Computed values

MgCu2In (Fm-3m), (110) surface, 8.9 Å film
functional: r2SCAN meta-GGA
calculated bandgap energy: 0.00 eV

IrIn3 (Pnma), (100) facet, t_film = 11.2 Å
functional: HSEsol
calculated bandgap energy: 0.00 eV
experiment: bulk IrIn3 (P42/mnm): band gap 0 eV (metallic, no gap)

YPt2Si (Pnma), (100) facet, t_film = 7.3 Å
functional: DFT (PBEsol)
calculated bandgap energy: 0.00 eV

YLuGe2O7 (C2)
functional: HSE06 hybrid DFT
calculated bandgap energy: 5.75 eV

Mg4ZrAg5 (P4/mmm), (101) facet, t_film = 12.4 Å
functional: HSE06 hybrid DFT
calculated bandgap energy: 0.00 eV

Ni2PtAgCu4 (Pmm2)
functional: HSE06 hybrid DFT
calculated bandgap energy: 0.00 eV

MgGaAlO4 (Imma)
functional: r²SCAN+rVV10
calculated bandgap energy: 4.64 eV

half-Heusler MgPdSb, (110) facet, t_film = 15.5 Å
functional: vdW-DF2
calculated bandgap energy: 0.00 eV

CaB2SnO6 (R-3)
functional: evGW0@PBEsol
calculated bandgap energy: 6.79 eV

PdSnS4 (P-1)
functional: PBEsol+DMFT
calculated bandgap energy: 0.68 eV

ScGaAl, (001) film, about 8 Å thick (on the ordered crystal's own axes), with Ge for the outermost Ga
functional: HSE06 hybrid DFT
calculated bandgap energy: 0.00 eV

K3Cl2I (P-3m1), (11-20) facet, t_film = 9.2 Å
functional: N12-SX
calculated bandgap energy: 4.44 eV